* ordered Ba0.5Sr0.5TiO3 (space group I4mm, #107), neutral barium vacancy (V_Ba), 40 atoms per supercell, pure elements as reference: SevenNet-0 (machine-learned potential) formation energy 7.8 eV
* ordered Sn0.75Si0.25C (space group P-43m, #215): PBEsol lattice constant a 4.855 Å
* (100)-oriented Sc5YN6 surface (space group C2/m, #12), 14.3 Å thick film: LDA mean distance to the nearest neighbour 2.133 Å, distance between the film's outermost nuclei 12.80 Å, shortest distance between two atoms 1.978 Å
* InSbSeTe2 (space group R3m, #160), ultrathin sheet, N = 2 layers: PBE+D3(BJ) mean distance to the nearest neighbour 2.895 Å, height between the outermost atoms 16.68 Å, mean spacing of the layers 9.669 Å
* CdCl2 (space group P-4m2): r²SCAN+D3(BJ) calculated smallest direct gap 3.493 eV [measured: CdCl2 (R-3m): band gap = 6.4 eV (single crystal, near-normal-incidence reflectance)]
* wurtzite GaN (space group P63mc), (10-10) surface, 8.4 Å film: PBE0@PBE calculated band gap 3.3 eV [measured: bulk GaN (P63mc): band gap = 3.5 eV (bulk)]
* GaAlAsSb (space group P3m1): PBE lattice constant a 4.233 Å, lattice constant c 6.966 Å, density 4.508 g/cm³, mean distance to the nearest neighbour 2.549 Å, shortest distance between two atoms 2.496 Å
* (111)-oriented AuCu3-type Sn3Y surface, 10.7 Å thick film: WC (remark: doubtful: it includes the strain energy of another functional's geometry) surface energy 0.5 J/m²
* (110)-oriented L21 InAu2Sc surface, 7.1 Å thick film: r2SCAN mean distance to the nearest neighbour 2.887 Å, distance between the film's outermost nuclei 5.205 Å, shortest distance between two atoms 2.851 Å
* ordered Cs0.5K0.5CdCl3 (space group Fm-3m, #225): revPBE+D3(BJ) elastic Debye temperature 230.1 K
* GeSe2 (space group I-42d), (110) surface, 6.4 Å film: HSE06@PBE ionization potential 6.3 eV
* ordered TiNiSi0.75Ge0.25 (space group P-43m, #215): PBEsol hole mass (harmonic mean over directions) 1.089 m_e, shear modulus (Hill average) 97.88 GPa, Young's modulus (Hill average) 245.7 GPa, highest zone-centre vibration of the computed cell 385.1 cm⁻¹, energy of mixing from TiNiSi and TiNiGe in the F-43m structure -0.103 meV/atom, Poisson's ratio (Hill average) 0.255
* (010)-oriented MnV3 surface (space group Cmmm, #65), 4.2 Å thick film: PBE (remark: doubtful) mean distance to the nearest neighbour 2.389 Å, distance between the film's outermost nuclei 2.077 Å, shortest distance between two atoms 2.323 Å
* (11-20)-oriented ordered NiSe0.5S0.5 surface (space group P-6m2, #187), 7.1 Å thick film: RPBE density of states within about 0.2 eV of the Fermi level 1.064 states/eV per atom
* InGa3As4 (space group Cm), (010) surface, 6.2 Å film: PBE calculated smallest direct gap 0.922 eV [measured: In0.25Ga0.75As (alloy, F-43m): band gap = 1.18 eV (film, strained on GaAs, optical measurement)]
* ZrNi5 (space group F-43m), neutral Ni vacancy (6-fold site), 24-atom cell, Zr-rich: r2SCAN (remark: doubtful: it includes the strain energy of another functional's geometry) formation energy 0.7 eV
* (110)-oriented Ti2N2O surface (space group Cmc21, #36), 20.8 Å thick film: PBE (remark: doubtful: the cells may differ in a second way, such as a distortion that only some of them made, so their differences needn't come from the stated change) mean distance to the nearest neighbour 1.878 Å, distance between the film's outermost nuclei 16.92 Å, shortest distance between two atoms 1.796 Å
* (11-20)-oriented ordered Cd0.5Hg0.5Se0.5Te0.5 surface (space group R3m, #160), 8.9 Å thick film: PBE electron affinity 4.2 eV
* Mn2P2As3Cl3 (space group P31m, #157): rev-vdW-DF2 lattice constant a 6.635 Å, lattice constant c 5.533 Å, density 3.959 g/cm³, mean distance to the nearest neighbour 2.420 Å, mean spacing of the layers 5.533 Å
* (10-10)-oriented potassium fluorotitanate surface (space group P-3m1, #164), 19.8 Å thick film: r²SCAN+D3(BJ)-ATM (remark: doubtful: it includes the strain energy of another functional's geometry) surface energy 0.3 J/m²
* NiFe (space group P-6m2), (11-20) surface, 6.2 Å film: r2SCAN largest spin moment on one atom 3.162 μB
* tetragonal strontium magnesium tungstate: r2SCAN volume 12 Å³ per atom
* NbFeTe3 (space group P21/m, #11), ultrathin sheet, N = 2 layers: LDA work function 4.9 eV
* VHfTe4 (space group P2/m, #10), vanadium-site iron (Fe_V), 1/4 substitution: PET-OMat-S (machine-learned potential) (remark: doubtful: it includes the strain energy of another functional's geometry) substitution energy 1.0 eV